{"compound": "InGa2Al2Sb4As", "space_group": "Cm", "method": "AM05", "remark": "doubtful: it includes the strain energy of another functional's geometry", "formation enthalpy [eV per atom]": -0.1}
{"compound": "Ta2YLaO8", "space_group": "P2", "method": "MACE-MPA-0 (machine-learned potential)", "formation enthalpy [eV per atom]": -3.4}
{"compound": "GaAlInN3", "space_group": "Cm", "method": "DFT (PBEsol)", "remark": "doubtful: it includes the strain energy of another functional's geometry", "formation enthalpy [eV per atom]": -0.6}
{"compound": "CoVSi", "space_group": "F-43m", "method": "SevenNet-l3i5 (machine-learned potential)", "formation enthalpy [eV per atom]": -0.4}
{"compound": "YSc4N5", "space_group": "C2/m", "method": "DFT (PBE)", "formation enthalpy [eV per atom]": -1.8}
{"compound": "4H-SiC", "space_group": "P63mc", "method": "BLYP", "remark": "doubtful: it includes the strain energy of another functional's geometry", "formation enthalpy [eV per atom]": -0.3, "experiment": "formation enthalpy -66.6 kJ/mol (4H)"}
{"compound": "Al3NPSb", "space_group": "Cm", "method": "DFT (r2SCAN)", "formation enthalpy [eV per atom]": -0.6}
{"compound": "ordered Hf0.25Zr0.25Ti0.5O2", "space_group": "P2", "method": "SCAN", "remark": "doubtful: it includes the strain energy of another functional's geometry", "formation enthalpy [eV per atom]": -3.6}
{"compound": "ordered W0.5Mo0.5Te0.5S0.5Se", "space_group": "Pm", "method": "r²SCAN+D3(BJ)", "formation enthalpy [eV per atom]": -0.6}
{"compound": "ScInN2", "space_group": "Pmmn", "method": "LAK", "remark": "doubtful: it includes the strain energy of another functional's geometry", "formation enthalpy [eV per atom]": -1.0}
{"compound": "ordered LiZnAs0.25P0.75", "space_group": "P-43m", "method": "DFT (PBEsol)", "formation enthalpy [eV per atom]": -0.5}
{"compound": "Cs4H4SeS3O16", "space_group": "P1", "method": "DFT (PBEsol)", "formation enthalpy [eV per atom]": -1.6}
{"compound": "Cu2As", "space_group": "P4/nmm", "method": "PET-OMat-S (machine-learned potential)", "formation enthalpy [eV per atom]": 0.0}
{"compound": "PtRu", "space_group": "C2/m", "method": "DFT (PBEsol)", "formation enthalpy [eV per atom]": 0.1}
{"compound": "Li2AgAlN2", "space_group": "Pmn21", "method": "PET-OMat-S (machine-learned potential)", "formation enthalpy [eV per atom]": -0.5}
{"compound": "tetragonal TlInTe2", "space_group": "I4/mcm", "method": "MS2", "formation enthalpy [eV per atom]": -0.3}
{"compound": "ordered Hg0.75Zn0.25Se0.5Te0.5", "space_group": "Pm", "method": "PET-MAD-S 1.6 (machine-learned potential)", "formation enthalpy [eV per atom]": -0.3}
{"compound": "Hf3SrBa2O9", "space_group": "Cmmm", "method": "rSCAN", "remark": "doubtful: it includes the strain energy of another functional's geometry", "formation enthalpy [eV per atom]": -3.7}
{"compound": "TiHf2Se6", "space_group": "C2/m", "method": "r²SCAN+rVV10", "remark": "doubtful: it includes the strain energy of another functional's geometry", "formation enthalpy [eV per atom]": -1.5}
{"compound": "Al2Ti4CN", "space_group": "P-3m1", "method": "DFT-LDA", "remark": "doubtful: it includes the strain energy of another functional's geometry", "formation enthalpy [eV per atom]": -1.1}
{"compound": "TlCuSe2", "space_group": "I-42d", "method": "DFT-LDA", "remark": "doubtful: it includes the strain energy of another functional's geometry", "formation enthalpy [eV per atom]": -0.1, "experiment": "formation enthalpy -97.22 kJ/mol (298 K, EMF with liquid electrolyte)"}
{"compound": "CaGa2", "space_group": "P63/mmc", "method": "DFT (PBE)", "formation enthalpy [eV per atom]": -0.5, "experiment": "formation enthalpy -116 kJ/mol, or -0.402 eV per atom (give or take 0.05, at 298 K, by liquid-gallium solution calorimetry)"}
{"compound": "TiTaSi2", "space_group": "P-6m2", "method": "DFT (PBE)", "remark": "doubtful: it includes the strain energy of another functional's geometry", "formation enthalpy [eV per atom]": -0.4}
{"compound": "W2MoSi6", "space_group": "C2/m", "method": "PET-MAD-S 1.6 (machine-learned potential)", "formation enthalpy [eV per atom]": -0.4}